DFT results

When triclinic La6OsCl10 (space group P-1) is calculated with r2SCAN+rVV10, the electrons per atom (filled shells, Cl 3p) is 5.4 and the band centre from the valence band top (filled shells, Cl 3p) is -5.71 eV. Experimentally, LaMnSi2 (Cmcm) has a volume of 18.86 Å³/atom (293 K, diffraction). We ran r²SCAN on monoclinic LaMnSi2 (space group P2_1/m) and found that its volume is 20 Å³/atom. When La4MgIn2 (space group R-3m) is calculated with r²SCAN, the mean Bader charge (La) is 0.96 e, the mean Bader charge (Mg) is 0.28 e and the mean Bader charge (In) is -2.07 e. When cubic K4(O2)6Br (space group Im-3) is calculated with r2SCAN shifted to the HSE06 gap, the direct absorption at 589 nm is 7.7 per μm and the efficiency of an ideal solar cell 0.5 μm thick by direct absorption is 22.4 %. When rhombohedral LaNiRh2Ga4 (space group R-3m) is calculated with r²SCAN, the formation energy is -0.7 eV/atom. We ran r²SCAN on Sc4GeS2 (space group Cmcm) and found that its unscreened plasma energy of free electrons is 2.41 eV, its least unscreened plasma energy over polarisations is 1.98 eV, its lowest plasmon is 17.48 eV, its sunlight absorbed by an opaque piece is 52 %, its daylight through a 10 nm film is 37 % and its width of hyperbolic range is 0.00 eV. Experiment gives Na2ZnSn2S6 (Fdd2) a band gap of 2.71 eV (orthorhombic). We ran r2SCAN+rVV10 on Na2ZnSn2S6 (space group Fdd2) and found that its calculated least direct gap with spin-orbit coupling is 2.18 eV. We ran r²SCAN on orthorhombic TbCu(SO4)(OH)3 (space group Pnma) and found that its net moment without 4f moments is 1 μB per formula unit and its magnetisation without 4f moments is 0.085 T. When AlW3O8 (space group P-1) is calculated with r2SCAN+U, the formation energy is -2.3 eV/atom. When triclinic C20H10ClN5OS (space group P-1) is calculated with r2SCAN+rVV10, the nearest neighbours (H–N) is 1.02 Å, the nearest neighbours (C–H) is 1.08 Å, the nearest neighbours (C–N) is 1.16 Å, the nearest neighbours (C–O) is 1.22 Å, the nearest neighbours (C–C) is 1.38 Å and the nearest neighbours (C–S) is 1.73 Å. We ran r2SCAN+rVV10 on trigonal NaBaNpCl6 (space group P-31c) and found that its energy above hull is 93 meV/atom, its cohesive energy is 4.31 eV/atom, its density is 3.57 g/cm³ and its formation energy with spin-orbit coupling is -2.493 eV/atom. We ran r2SCAN+rVV10 shifted to the HSE06 gap on RbSrBiCl6 (space group P-31c) and found that its onset of direct absorption at 1 per μm is 5.36 eV, its calculated onset above band gap is 0.06 eV, its onset of direct absorption at 10 per μm is 5.36 eV, its direct absorption at 589 nm is 0.00 per μm and its efficiency of an ideal solar cell 0.5 μm thick by direct absorption is 0.0 %.